Computed values

When LaZn$_{2}$ in Imma (biaxially strained by +1.5% in the (010) plane) is calculated with AM05, the volume per atom is 21.6 Å³ per atom. In experiments on unstrained LaZn2 (Imma), the volume is 23.00 Å³/atom (diffraction).
When FeHfF6 in R-3 is calculated with DFT (r2SCAN), the DOS within ~0.2 eV of E$_{F}$ is 0.919 states/eV per atom, the spin polarisation in the vicinity of the Fermi level is -100 % and the maximum local spin moment is 3.658 Bohr magnetons.
When Ni$_{3}$Ga in I4/mmm (uniaxial [110] strain of +1.5%) is calculated with DFT-LDA (remark: doubtful: the average over energy may be far from the value at the Fermi level itself, and can even change the other way), the DOS within ~0.2 eV of E$_{F}$ is 1.206 states/eV per atom.
When NaTiSe4 in P21/c (+2% biaxial strain in the (010) plane) is calculated with DFT (r2SCAN), the theoretical energy gap is 1.21 eV.
We ran rVV10 on CO2 in Pa-3 (at 4 GPa) and found that its volume per atom is 11.6 Å³ per atom. Measurements on CO2 (Pa-3) at ambient pressure find a volume of 14.82 Å³/atom (150 K, diffraction).
When ZrSn2PtS8 in P3m1 is calculated with TASK, the theoretical energy gap is 1.22 eV.
When BaGe$_{3}$S$_{4}$ in Cmmm is calculated with DFT (PBEsol), the formation energy from the elements is -0.63 eV atom⁻¹.
We ran DFT (r2SCAN) on HgCdSTe in R3m (biaxially strained by +2% in the (0001) plane) and found that its total energy per atom referenced to zero strain is 5.213 meV/atom and its half-trace of the in-plane stress tensor (compression negative) is 1.429 GPa.
We ran DFT (PBEsol) on Cs$_{2}$HgSe$_{2}$ in C2/m (biaxially strained by +2.4% in the (001) plane) (remark: doubtful) and found that its harmonic mean of the directional hole effective masses is 1.010 mₑ.
We ran DFT (r2SCAN) on Ba$_{2}$Cu$_{4}$Sn$_{3}$Bi in P-4m2 (biaxially strained by -2% in the (100) plane) and found that its total energy per atom referenced to zero strain is 6.282 meV/atom and its half-trace of the in-plane stress tensor (compression negative) is -2.145 GPa.
We ran AM05 on B31 RhGe and found that its volume per atom is 14.8 Å³ per atom. Experiment gives RhGe (Pnma) a volume of 15.01 Å³/atom (diffraction).
When Ge6SiC in P3m1 (-2.4% biaxial strain in the (0001) plane) is calculated with DFT-LDA, the theoretical energy gap is 0.00 eV.